crystal & space group & case & method & remark & result & observed \\
\hline
Pt3Au & Pm-3m & (111) surface, 11.6 Å film & PBEsol & doubtful: it includes the strain energy of another functional's geometry & surface energy σ 1.7 J/m² & - \\
A15 Zr3Sn & Pm-3n & Y substituting for Zr, 1 in 24 & TPSS & - & mean density of states in a window of roughly ±0.4 eV centred on E$_{F}$ 1.223 states/eV per atom & - \\
trigonal Cs$_{3}$Sr$_{2}$PbCl$_{9}$ & P$\bar{3}$m1 & - & r2SCAN & doubtful: the cell and its end members may not have kept one structure & CsPbCl$_{3}$–CsSrCl$_{3}$ mixing energy (Pm$\bar{3}$m endmembers as reference) 4.464 meV per atom & - \\
orthorhombic W$_{2}$MoVS$_{8}$ & Pmm2 & Fe on the W site (site 1 of 2), 1 in 4 & MACE-MPA-0 (machine-learned potential) & doubtful: it includes the strain energy of another functional's geometry & ΔE$_{sub}$ 2.3 eV & - \\
ZrAl3 & C2/m & W substituting for Zr, 1 in 8 & r2SCAN & - & ΔE$_{sub}$ 2.2 eV & - \\
W2MoSi6 & C222 & - & PBE & - & unit-cell parameter a 4.613 Å; b lattice parameter 7.997 Å; length of lattice vector c 6.633 Å; ρ$_{calc}$ 8.580 g/cm^3; mean NN distance 2.572 Å; smallest interatomic separation 2.566 Å & - \\
InAuSb2 & P3m1 & neutral In vacancy, 36-atom cell & PBEsol & - & average outward movement of the atoms coordinating the defect site -0.723 Å; displacement d$_{max}$ of the most displaced host atom 1.222 Å & - \\
orthorhombic Mg$_{2}$Zn$_{3}$Te$_{5}$ & Imm2 & (100) surface plane, 4.4 Å film & PBEsol & - & CBM depth below vacuum 3.0 eV & - \\
hexagonal BaPbV$_{2}$Se$_{6}$ & P$\bar{6}$m2 & - & HSE06 & - & total magnetic moment per atom 0.2 μB/atom & - \\
rhombohedral MgZn$_{4}$SSe$_{4}$ & R3m & neutral Se vacancy defect (site 1 of 4), 30-atom cell & r2SCAN & - & average outward movement of the atoms coordinating the defect site -0.345 Å; displacement d$_{max}$ of the most displaced host atom 0.397 Å & - \\
In & I4/mmm & (001) surface, 13.5 Å film & PBEsol & - & surface energy σ 0.5 J/m² & In (I4/mmm): mean surface energy 0.63 J/m² (generally measured just below melting point) \\
As2S3 & C2/m & neutral As vacancy (6-fold site), 30-atom cell & PBE+D3 & - & computed width of the largest electronic gap close to E$_{F}$ 0.977 eV; computed E$_{gap}$ (HOMO-LUMO) 0.000 eV & undoped As2S3 (amorphous, glass): band gap 2.4 eV (approximate value) \\
Mg4AlSb & R-3m & Li substituting for Mg (10-fold site), 1 in 16 & r2SCAN & - & mean density of states in a window of roughly ±0.4 eV centred on E$_{F}$ 0.189 states/eV per atom & - \\
trigonal CaZn$_{2}$Sb$_{2}$ & P$\bar{3}$m1 & (10$\bar{1}$1) surface plane, 6.9 Å film & r2SCAN & - & ionization energy 4.5 eV & - \\
orthorhombic Ga$_{3}$PAs$_{2}$ & Imm2 & N on the P site, 1 in 5 & PBEsol & - & unit-cell parameter a 3.902 Å; b lattice parameter 11.72 Å; length of lattice vector c 5.514 Å; average distance from the dopant site to its 4 nearest neighbors 2.033 Å; relative variation of the volume per atom -3.530 % & - \\
tetragonal Hf$_{3}$ZrO$_{8}$ & I$\bar{4}$2m & neutral Hf vacancy defect (site 1 of 2), 24-atom cell, from the pure elements & WC & doubtful: it includes the strain energy of another functional's geometry & energy of formation 17.1 eV & - \\
cubic Mo & Im$\bar{3}$m & - & rSCAN & - & mean density of states in a window of roughly ±0.2 eV centred on E$_{F}$ 0.590 states/eV per atom; average Fermi velocity 8.140 10⁵ m/s & - \\
tetragonal SnF$_{2}$ & P4$_{1}$2$_{1}$2 & - & PBEsol & - & volume per atom 17 Å3/atom & SnF2 (P212121): volume 18.11 Å³/atom (diffraction) \\
monoclinic HfTiO$_{4}$ & Pc & neutral Ti vacancy defect, 24-atom cell & PBEsol & - & average outward movement of the atoms coordinating the defect site 0.222 Å; displacement d$_{max}$ of the most displaced host atom 0.566 Å & - \\
trigonal MgHgZnTe$_{3}$ & P3m1 & - & PET-MAD-S 1.6 (machine-learned potential) & - & elastic stiffness c44 13.61 GPa; Voigt-Reuss-Hill Poisson ratio ν$_{VRH}$ 0.326; v$_{L}$ (polycrystal) 3.262 km/s; v$_{t}$ (polycrystal) 1.658 km/s; θ$_{D}$ from the mean sound velocity 173.3 K & - \\
potassium rubidium gold antimonide KRb2Au3Sb2 & R-3m & - & LDA & - & ΔE$_{f}$ -0.4 eV per atom & - \\
monoclinic PbSn$_{2}$O$_{3}$ & P2$_{1}$/m & two-dimensional (2D) nanosheet, 2 layers & r²SCAN+rVV10 & - & ionization energy 4.3 eV & - \\
monoclinic GaAlSb$_{2}$ & Cm & - & MACE-MPA-0 (machine-learned potential) & - & bulk modulus B 43 GPa & - \\
trigonal InGaSeTe & P3m1 & two-dimensional (2D) nanosheet, 1 layer & PBE+D3(BJ) & doubtful & ionization energy 5.4 eV & - \\